Computed values

1. tetragonal ZnCu₂Sc (space group P4/mmm), P4/mmm order with 67% unlike pairs: PET-OMAD-S (machine-learned potential) energy relative to the ordered Fm3̄m structure 154.4 meV/atom
2. BaVSbO6 (space group P312), on the lattice of BaTaSbO6: DFT (r2SCAN) median energy of optical transitions 5.825 eV
3. trigonal SnNbHfS₆ (space group P3̄1c): rev-vdW-DF2 ΔE_f -1.08 eV per atom
4. trigonal Cu₄Co₃Fe₃ (space group P3m1), on the lattice of Fe3Co3Pd4: vdW-DF2 near-Fermi-level density of states (DOS, window half-width ≈ 0.2 eV) 0.918 states/eV per atom, spin polarization ratio near the Fermi energy -61.83 %, largest local magnetic moment (spin contribution) 2.625 Bohr magnetons
5. monoclinic CaSr₂BaTe₄ (space group P2/m): optB88-vdW calculated E_gap 1.56 eV
6. monoclinic PdIrHf₂Si₂ (space group P2₁/m): optPBE-vdW near-Fermi-level density of states (DOS, window half-width ≈ 0.4 eV) 0.521 states/eV per atom
7. rhombohedral Ta₂ZrSiC₄ (space group R3m): vdW-DF-cx calculated E_gap 0.00 eV
8. tetragonal Zn₅CoZr (space group P4/mmm), -2.4% biaxial strain in the (001) plane: PBEsol+DMFT maximum PM-phase persistent d-shell moment 0.311 Bohr magnetons, maximum instantaneous local moment of a d shell 1.331 Bohr magnetons, effective mass enhancement 1.244
9. tetragonal Pt₉Mn₂Mg (space group P4/mmm): hybrid DFT (HSE06) (remark: doubtful) atomic volume 15.0 A^3/atom
10. orthorhombic AlCu₂ (space group Immm): OFR2 atomic volume 12.2 A^3/atom
11. orthorhombic Ti₂N₂BrI (space group Pmm2): rev-vdW-DF2 ΔE_f -1.52 eV per atom
12. trigonal MnS₂ (space group P3̄m1), +2.4% biaxial strain in the (0001) plane: PBEsol+DMFT maximum PM-phase persistent d-shell moment 2.913 Bohr magnetons, maximum instantaneous local moment of a d shell 3.188 Bohr magnetons
13. RbUF6 (space group R-3): hybrid DFT (HSE06) ΔE_f -3.72 eV per atom; vs measured: RbUF6 (C2/m): formation enthalpy = -2720 kJ/mol (298.15 K, solution calorimetry)
14. cubic AgLa₂Si (space group Fm3̄m): hybrid DFT (HSE06) lowest optical phonon frequency at Γ (imaginary shown as negative) 75.84 cm⁻¹
15. tetragonal Al₃Ag₃Co₂ (space group P4/mmm): DFT (LDA) magnetic moment per atom 0.08 μ_B/atom
16. triclinic Hg₄ZnS₄Se (space group P1): DFT-PBEsol (remark: doubtful: two programs disagree under PBEsol) ΔE_f -0.33 eV per atom
17. Eu2SiN2O2 (space group P-3m1): DFT (r2SCAN) largest local magnetic moment (spin contribution) 5.877 Bohr magnetons
18. tetragonal La₂SmO₄Cl (space group P4/mmm): PBEsol+SOC magnetic moment per atom 0.62 μ_B/atom
19. cubic CoNaCs₂C₆N₆ (space group Fm3̄m): DFT (LDA) (remark: doubtful: it includes the strain energy of another functional's geometry) ΔE_f -0.17 eV per atom
20. trigonal HfFr₂H₆ (space group P3̄m1): DFT-PBEsol atomic volume 19.2 A^3/atom
21. rhombohedral Ga₂Co₄FeMn (space group R3m), +1.2% biaxial strain in the (11-20) plane: DFT (r2SCAN) near-Fermi-level density of states (DOS, window half-width ≈ 0.4 eV) 0.652 states/eV per atom, spin polarization ratio near the Fermi energy -23.37 %, largest local magnetic moment (spin contribution) 3.258 Bohr magnetons, strain energy per atom 3.913 meV/atom, mean in-plane stress (negative in compression) 4.392 GPa
22. Zr6PdSe2 (space group P-62m), at 5 GPa: vdW-DF3-opt2 near-Fermi-level density of states (DOS, window half-width ≈ 0.2 eV) 0.577 states/eV per atom
23. Mg5BeNiS8 (space group Immm): TASK calculated E_gap 0.61 eV
24. monoclinic PdCaGe (space group P2₁/c): DFT-PBEsol Debye temperature from elastic constants 266.3 K
25. rhombohedral Ga₄In₃P₄As₃ (space group R3m), -3% biaxial strain in the (0001) plane: DFT (r2SCAN) strain energy per atom 22.30 meV/atom, mean in-plane stress (negative in compression) -5.206 GPa
26. monoclinic Sn₂S₂SeTe (space group P2₁/m): optB88-vdW near-Fermi-level density of states (DOS, window half-width ≈ 0.4 eV) 0.195 states/eV per atom
27. trigonal Ni₄Pt₃Ge₄ (space group P3m1): AM05 near-Fermi-level density of states (DOS, window half-width ≈ 0.4 eV) 0.459 states/eV per atom
28. D019 GaFe₃ (space group P6₃/mmc), +3% biaxial strain in the (0001) plane, other dimensions held: AM05 calculated E_gap 0.00 eV
29. C12H8N2O4 (space group P-1), at 1 GPa: MS0 average electron effective mass 0.95 m0
30. orthorhombic ordered Sn₀.₇₅Ge₀.₂₅O₂ (space group Pmmm), +0.5% biaxial strain in the (010) plane: DFT (LDA) directional harmonic mean hole mass ⟨1/m_h*⟩⁻¹ 1.646 m0
31. cubic PtTbAs (space group F4̄3m): PET-OMat-S (machine-learned potential) (remark: without LO-TO splitting) ω_max(Γ) 156 cm⁻¹
32. rhombohedral RhLiSe₂ (space group R3̄m): MACE-MPA-0 (machine-learned potential) second-order elastic constant C44 12.65 GPa, ν_H 0.328, polycrystalline longitudinal sound velocity 3.662 km/s, aggregate shear-wave velocity V_S 1.853 km/s, Debye temperature from elastic constants 232.6 K